Simulation summary

Compound	Symmetry	System	Functional	Remark	Result	expt.
CrSbF6	R-3, #148	+3% shear, axes [1-100] and [0001]	HSE	-	highest spin moment of any atom 2.595 μB; energy relative to the unstrained structure 1.338 meV per atom; shearing stress (τ) 0.928 GPa	-
Mn4S3Te	Cm	on the lattice of Cd4S3Te	GGA-PBEsol	-	highest spin moment of any atom 4.530 μB	-
CrTiSi3C5	P3m1	+1% biaxial strain in the (0001) plane	r²SCANh	-	highest spin moment of any atom 2.075 μB; energy relative to the unstrained structure 3.183 meV per atom; mean in-plane normal stress in the tension-positive convention 4.554 GPa	-
Cu2NiSiS4	I-42m	-	HSE	not the ground state	highest spin moment of any atom 1.238 μB	-
NaRuF6	R-3	-0.5% biaxial strain in the (0001) plane	GGA-PBEsol	doubtful: it relaxed to a cell whose proportions differ from the given one's by over 8%	highest spin moment of any atom 1.723 μB; energy relative to the unstrained structure 0.019 meV per atom; mean in-plane normal stress in the tension-positive convention -0.023 GPa	-
La2GaFeO6	R-3	-	PBEsol+SOC	not the ground state	highest spin moment of any atom 3.937 μB; highest atom-resolved orbital moment mL in absolute value 0.020 μB	-
MoFr2OI5	I4mm, #107	ε_[110] = -3%, uniaxial	r²SCANh	not the ground state	highest spin moment of any atom 0.473 μB; energy relative to the unstrained structure 1.152 meV per atom; uniaxial tensile stress (negative in compression) -0.273 GPa	-
orthorhombic CuGeO3	-	ε_[010] = -0.5%, uniaxial	r²SCAN	not the ground state	highest spin moment of any atom 0.687 μB	-
VF2Cl2	P2/c, #13	-	r²SCAN	-	highest spin moment of any atom 0.837 μB	-
CaMo2O4	I41/amd	+2.4% uniaxial strain along [100]	SOGGA11	-	highest spin moment of any atom 1.243 μB; energy relative to the unstrained structure 5.563 meV per atom; uniaxial tensile stress (negative in compression) 7.006 GPa	-
V2CuO6	P-1, #2	-	rMS-RPBEl	-	highest spin moment of any atom 0.624 μB	ordered moment = 0.7 μB (triclinic, for Cu, 0 K, powder neutron diffraction with NMR extrapolation)
cubic Fe3O4	-	-	r²SCAN	doubtful: the run may have ended in a false, metastable or unconverged electronic or spin state	highest spin moment of any atom 3.962 μB	ordered moment = 3.7 μB (powder, for Fe, 298 K, B (octahedral) site, room temperature uncertain)
RuLaBa2O6	R-3, #148	(0001) biaxial strain, ε = +1.5%	r²SCAN	not the ground state	highest spin moment of any atom 1.826 μB; energy relative to the unstrained structure 4.240 meV per atom; mean in-plane normal stress in the tension-positive convention 2.897 GPa	unstrained RuLaBa2O6 (P-1): ordered moment = 1.96 μB (powder, for Ru, neutron diffraction)
SrTiF5	C2/c	at 4.5 GPa	r²SCAN	-	highest spin moment of any atom 0.745 μB	-
CoC2N2S2	C2/m, #12	at p = 2 GPa	rVV10	-	highest spin moment of any atom 0.774 μB	CoC2N2S2 (C2/m) at ambient pressure: ordered moment = 3.018 μB (for Co, 1.5 K, powder neutron diffraction)
WMnF6	R-3, #148	-	PBEsol+SOC	-	highest spin moment of any atom 4.481 μB; highest atom-resolved orbital moment mL in absolute value 0.653 μB	-